zirconium tantalum nitride (Zr3Ta5N6) [C2/m]
functional: BEEF-vdW
D(E) averaged from about 0.4 eV below to about 0.4 eV above EF: 0.463 states/eV per atom

copper gallium germanide (Cu12Ga3Ge) [Fmm2], (100)-plane biaxial strain: -0.5%
functional: DFT (PBEsol)
D(E) averaged from about 0.4 eV below to about 0.4 eV above EF: 0.298 states/eV per atom
strain-induced change in total energy: 0.660 meV atom⁻¹
direction-averaged in-plane stress σip (positive for tension): -1.441 GPa

MnSi6 [Cmcm]
functional: r2SCAN meta-GGA
D(E) averaged from about 0.4 eV below to about 0.4 eV above EF: 0.351 states/eV per atom

magnesium iridium oxide (MgIr2O6) [Cmmm]
functional: r2SCAN meta-GGA
D(E) averaged from about 0.4 eV below to about 0.4 eV above EF: 0.476 states/eV per atom

Ni7PtSn8 intermetallic [P-3m1], uniaxial strain ε = -1.5% along [1-100]
functional: HSE06 hybrid DFT
D(E) averaged from about 0.4 eV below to about 0.4 eV above EF: 0.343 states/eV per atom
strain-induced change in total energy: 1.279 meV atom⁻¹
applied uniaxial stress (σ > 0 for tension): -1.636 GPa

Mn2Ir5Rh5 intermetallic [Pmmm]
functional: DFT (PBEsol)
D(E) averaged from about 0.4 eV below to about 0.4 eV above EF: 1.033 states/eV per atom
spin polarization near EF: 22.44 %
maximum atom-resolved spin moment: 2.535 μ_B

YNi3 [R-3m]
functional: DFT-LDA
D(E) averaged from about 0.4 eV below to about 0.4 eV above EF: 1.032 states/eV per atom
spin polarization near EF: -4.88 %
maximum atom-resolved spin moment: 0.072 μ_B
measured: ordered moment = 0.073 μB (for Ni, neutron diffraction)

Zr4NO [I41md], uniaxial strain ε = -2% along [001]
functional: r2SCAN meta-GGA
remark: doubtful: the average over energy may be far from the value at the Fermi level itself, and can even change the other way
D(E) averaged from about 0.4 eV below to about 0.4 eV above EF: 0.452 states/eV per atom

zirconium cobalt silicide (ZrCo6Si6) [P6/mmm], strained +1.12% in shear between [1-100] and [0001]
functional: PBEsol+SOC
D(E) averaged from about 0.4 eV below to about 0.4 eV above EF: 0.645 states/eV per atom

V3TaS2Se4Te2 [P3m1], with the lattice vectors of W3TaS2Se4Te2
functional: r²SCAN+D3(BJ)
D(E) averaged from about 0.4 eV below to about 0.4 eV above EF: 0.375 states/eV per atom
spin polarization near EF: -8.30 %
maximum atom-resolved spin moment: 1.174 μ_B

NbWFe2Co8 intermetallic [P-4m2], (100)-plane biaxial strain: +0.75%
functional: r2SCAN meta-GGA
D(E) averaged from about 0.4 eV below to about 0.4 eV above EF: 1.046 states/eV per atom
spin polarization near EF: -50.33 %
maximum atom-resolved spin moment: 2.924 μ_B

Pt2GeSn [Pmmn]
functional: r2SCAN meta-GGA
D(E) averaged from about 0.4 eV below to about 0.4 eV above EF: 0.373 states/eV per atom

TaNb intermetallic [Pmm2]
functional: MS1
D(E) averaged from about 0.4 eV below to about 0.4 eV above EF: 1.354 states/eV per atom
total energy with respect to the Fd-3m-ordered phase: -0.622 meV atom⁻¹

Zr5BSn3 [P63/mcm], +1% uniaxial strain along [1-100]
functional: r2SCAN meta-GGA
D(E) averaged from about 0.4 eV below to about 0.4 eV above EF: 0.552 states/eV per atom
strain-induced change in total energy: 1.272 meV atom⁻¹
applied uniaxial stress (σ > 0 for tension): 1.988 GPa

Zr5Se8Te2 [P3m1], (0001)-plane biaxial strain: -1%
functional: rev-vdW-DF2
D(E) averaged from about 0.4 eV below to about 0.4 eV above EF: 0.241 states/eV per atom
strain-induced change in total energy: 1.704 meV atom⁻¹
direction-averaged in-plane stress σip (positive for tension): -1.055 GPa

Sb5Ga3N4As4 [R3m], with the lattice vectors of In5Ga3N4As4
functional: r2SCAN meta-GGA
D(E) averaged from about 0.4 eV below to about 0.4 eV above EF: 0.247 states/eV per atom